| Crystal | Space group | System | Functional | Remark | Result | experiment |
|---|---|---|---|---|---|---|
| RbAu | P63/mmc | - | r2SCAN | with spin-orbit coupling | signed distance to the hull of all other phases (positive above) 123 meV per atom | - |
| SrCu2Sn2Bi4 | No. 123 | - | r2SCAN | - | net magnetization 0.00 μB/atom | - |
| Ca2TiSe4 | No. 4 | - | r2SCAN | - | net magnetization 0.00 μB/atom | - |
| ZrNbSi | No. 62 | (201) slab | r2SCAN | - | E_vac − E_F 3.85 eV | - |
| V8Si3O16 | No. 115 | - | r2SCAN+U | - | crystal density 4.45 g/cm^3; signed distance to the hull of all other phases (positive above) 79 meV per atom | - |
| Cs4BiCu6SbF22 | No. 6 | - | r2SCAN+U | - | calculated E_g 2.76 eV | - |
| Cr2Mo2Te5 | No. 2 | - | r2SCAN+rVV10 | - | ΔE_f -0.30 eV atom⁻¹ | - |
| α-BiB3O6 | C2 | - | r2SCAN | - | volume per atom 11.4 Å³ per atom | volume 11.13 Å³/atom (diffraction) |
| Mn3Si (trimanganese silicide) | No. 194 | - | r2SCAN | - | net magnetization 0.59 μB/atom | - |
| Ti3CrCo4GeSi3 | Pm | - | r2SCAN | - | calculated E_g 0.00 eV | - |
| HfNbMn2 | No. 225 | no spin | r2SCAN | - | ΔE_f 0.04 eV atom⁻¹ | - |
| ZnGeO2 | No. 19 | - | r2SCAN | - | calculated minimum direct energy gap 2.72 eV | - |
| Mn3RuSi | No. 129 | - | r2SCAN | - | K_0 115 GPa | - |
| Li5Fe2AlO8 | No. 5 | double counting: following, bands: pbesol, kelvin: 600 | PBEsol+DMFT at 600 K, paramagnetic | - | calculated energy gap of the paramagnetic state from dynamical mean-field theory 0.7 eV; maximum persistent local moment μ_loc (one Cartesian component, paramagnetic DMFT) 3.82 μB; largest instantaneous local magnetic moment along one axis from DMFT 3.95 μB | - |
| Ga2SbAs3 | No. 160 | - | r2SCAN+rVV10 | - | calculated E_g 0.00 eV | - |
| TiGe3N5 | No. 194 | - | r2SCAN | - | crystal density 5.51 g/cm^3; signed distance to the hull of all other phases (positive above) 283 meV per atom; cohesive energy of the solid 4.76 eV atom⁻¹; density of states at the Fermi level 0.27 per eV per atom | - |
| Sn2Ge | C2/m | (211) surface | r2SCAN | - | surface formation energy 0.84 J m-2 | - |
| CrNiSi | No. 62 | double counting: fixed, bands: r2scan, kelvin: 600 | r2SCAN+DMFT at 600 K with a fixed double counting | - | relative DMFT spectral weight of the magnetic ions at the poorer gap edge (taken as 0 for no gap or a gap set by a wide band) 0.00 % | - |
| La2Ni17 | P6/mmm | - | r2SCAN | - | net magnetization 0.44 μB/atom | - |
| InAlSn | No. 194 | - | r2SCAN | - | crystal density 5.99 g/cm^3; signed distance to the hull of all other phases (positive above) 191 meV per atom; cohesive energy of the solid 2.89 eV atom⁻¹; density of states at the Fermi level 0.54 per eV per atom | - |
| Pt3CuIn2 | P6/mmm | - | r2SCAN | - | shear modulus 43 GPa; modulus of elasticity 118 GPa | - |
| Ta37Si13 | Cmm2 | no spin | r2SCAN+rVV10 | - | volume per atom 16.5 Å³ per atom | - |
| SrCa3Fe4Sn12 | No. 223 | - | r2SCAN | - | crystal density 6.58 g/cm^3; cohesive energy of the solid 3.49 eV atom⁻¹; density of states at the Fermi level 0.422 per eV per atom | - |
| Bi4Se5 | No. 11 | - | r2SCAN+rVV10 | - | calculated E_g 0.00 eV | - |
| Ti4N | Cmmm | (130) surface | r2SCAN | - | surface formation energy 2.11 J m-2 | - |
| Cu2ZrGeO6 | No. 2 | - | r2SCAN | - | ΔE_f -1.94 eV atom⁻¹ | - |
| WFePt2 | No. 139 | - | r2SCAN | - | shear modulus 115 GPa; modulus of elasticity 301 GPa | - |
| YIn2N3 | No. 164 | - | r2SCAN | - | calculated minimum direct energy gap 1.39 eV | - |
| Mn22PdB6 | No. 225 | - | r2SCAN | - | volume per atom 11.3 Å³ per atom | - |
| Rh2Al2Bi | No. 156 | - | PET-MAD, harmonic, on a structure that the potential relaxed and DFT didn't | - | lowest zone-center optical phonon frequency (MLIP, imaginary shown as negative) 3 1/cm; highest Γ-point phonon frequency without LO-TO splitting (machine-learning potential) 348 1/cm; phonon ω_min over cell-doubling q (ML potential, < 0 if imaginary) -9 1/cm; wavenumber of the largest imaginary mode from a machine-learned force field (written as negative, 0 if absent) -9 1/cm; highest phonon wavenumber calculated with a machine-learning force field 405 1/cm | - |
| Cu5Si2S | No. 11 | - | r2SCAN | - | ΔE_f -0.13 eV atom⁻¹ | - |
| Zn2InNbN4 | No. 31 | - | r2SCAN | - | crystal density 6.18 g/cm^3; cohesive energy of the solid 4.36 eV atom⁻¹ | - |